{"formula": "scandium gallium nitride Sc5GaN6", "sg": "C2/m", "xc": "DFT (PBE)", "enthalpy of formation [eV/atom]": -1.57}
{"formula": "AuInSeTe", "sg": "R3m", "xc": "SevenNet-0 (machine-learned potential)", "remark": "without LO-TO splitting", "maximum zone-center phonon frequency (no LO-TO splitting) [cm-1]": 186}
{"formula": "ordered In0.5Al0.5Sb", "sg": "Cm", "case": "fixed InGaSb2 cell", "xc": "DFT (PBE)", "remark": "doubtful", "average band velocity magnitude at E_F [10⁵ m/s]": 8.275}
{"formula": "HfCoNiSi2", "sg": "I-4m2", "xc": "DFT (PBEsol)", "density of states within about 0.2 eV of the Fermi energy [states/eV per atom]": 0.692, "near-E_F spin polarization [%]": 5.24, "maximum spin magnetic moment on a single atom [Bohr magnetons]": 0.289}
{"formula": "barium ruthenium tantalum oxide Ba2RuTaO6", "sg": "P4/mmm", "case": "+3% (001) biaxial strain, out-of-plane dimension fixed", "xc": "DFT (PBEsol)", "density of states within about 0.2 eV of the Fermi energy [states/eV per atom]": 0.305, "near-E_F spin polarization [%]": -36.77, "maximum spin magnetic moment on a single atom [Bohr magnetons]": 1.004, "elastic strain energy [meV/atom]": 30.76, "direction-averaged in-plane stress σ_ip (positive for tension) [GPa]": 11.53}
{"formula": "hafnium mercury nitride Hf2HgN2", "sg": "P4mm", "xc": "PET-OMAD-S (machine-learned potential)", "enthalpy of formation [eV/atom]": -0.90}
{"formula": "ordered Cs0.5Li0.5BiO3", "sg": "R32", "xc": "DFT (PBEsol)", "density [g/cc]": 7.441, "average distance from each atom to its closest neighbor [Å]": 2.215, "lattice parameter a [Å]": 5.837, "lattice parameter c [Å]": 14.84, "avg. NN distance at the Cs site (3 neighbors) [Å]": 2.794}
{"formula": "Ni2Zn2SbAs", "sg": "P4mm", "xc": "PET-OMat-S (machine-learned potential)", "enthalpy of formation [eV/atom]": -0.11}
{"formula": "ordered W0.5Mo0.5S2", "sg": "Pm", "case": "biaxially strained by -1.2% in the (001) plane", "xc": "PBE+D3(BJ)", "density of states within about 0.4 eV of the Fermi energy [states/eV per atom]": 0.299, "elastic strain energy [meV/atom]": 3.798, "direction-averaged in-plane stress σ_ip (positive for tension) [GPa]": -2.876}
{"formula": "tantalum vanadium oxide TaVO5", "sg": "Cmcm", "case": "fixed TaNbO5 cell", "xc": "hybrid DFT (HSE06)", "computed band gap [eV]": 1.17}
{"formula": "ordered ZnS0.5Se0.5", "sg": "Cm", "xc": "DFT (PBE)", "computed lowest direct bandgap [eV]": 1.718}
{"formula": "InSbSe2Te", "case": "nanosheet", "xc": "MACE-MPA-0 (machine-learned potential)", "enthalpy of formation [eV/atom]": -0.31}
{"formula": "zirconium cobalt aluminum boride Zr3CoAl2B", "sg": "Fd-3m", "xc": "DFT (PBE)", "enthalpy of formation [eV/atom]": -0.55}
{"formula": "Au2AlSn intermetallic", "sg": "P-6m2", "case": "ε_[0001] = -1.5%, uniaxial", "xc": "revPBE", "volume [Å^3/atom]": 21.8}
{"formula": "PdSeTe", "sg": "P3m1", "case": "biaxially strained by -1.5% in the (0001) plane", "xc": "rSCAN", "remark": "doubtful", "average band velocity magnitude at E_F [10⁵ m/s]": 6.113}
{"formula": "ordered Ge0.75Sn0.25", "sg": "Cm", "xc": "DFT (PBE)", "bulk modulus B [GPa]": 51}
{"formula": "ordered Ge0.25Si0.75", "sg": "P3", "xc": "mBJ", "hole eff. mass (directional harmonic avg.) [m0]": 0.258}
{"formula": "Li4PbO4", "sg": "Cmcm", "experimental value": "density = 4.98 g/cm³ (orthorhombic), a = 8.314, b = 7.298, c = 6.52 Å (diffraction, on the paper's own axes)", "xc": "DFT (PBEsol)", "density [g/cc]": 5.056, "average distance from each atom to its closest neighbor [Å]": 1.960, "lattice parameter a [Å]": 8.345, "lattice constant b [Å]": 7.193, "lattice parameter c [Å]": 6.543, "avg. NN distance at the Pb site (4 neighbors) [Å]": 2.084}
{"formula": "Al2InGaO6", "sg": "R3", "case": "+2% biaxial strain in the (0001) plane", "xc": "SevenNet-0 (machine-learned potential)", "elastic strain energy [meV/atom]": 10.27, "direction-averaged in-plane stress σ_ip (positive for tension) [GPa]": 8.070}
{"formula": "copper gallium tungsten oxide CuGaW2O8", "sg": "P2", "case": "ε_[100] = -3%, uniaxial", "xc": "DFT (PBE)", "volume [Å^3/atom]": 11.0}
{"formula": "F8SbV", "sg": "C2/m", "case": "fixed SbTaF8 cell", "xc": "PBE+D3(BJ)", "net magnetization [μ_B/atom]": 0.05}
{"formula": "In3Cu5O4", "sg": "Pm", "xc": "TPSS", "remark": "doubtful: it includes the strain energy of another functional's geometry", "enthalpy of formation [eV/atom]": -0.35}
{"formula": "Rh2O3(II)-type Ga2O3", "case": "+2.4% (001) biaxial strain, out-of-plane dimension fixed", "xc": "SevenNet-0 (machine-learned potential)", "elastic strain energy [meV/atom]": 15.99, "direction-averaged in-plane stress σ_ip (positive for tension) [GPa]": 10.27}
{"formula": "inverse perovskite BaF3Li", "xc": "MACE-MPA-0+D3(BJ) (machine-learned potential)", "volume [Å^3/atom]": 12.8}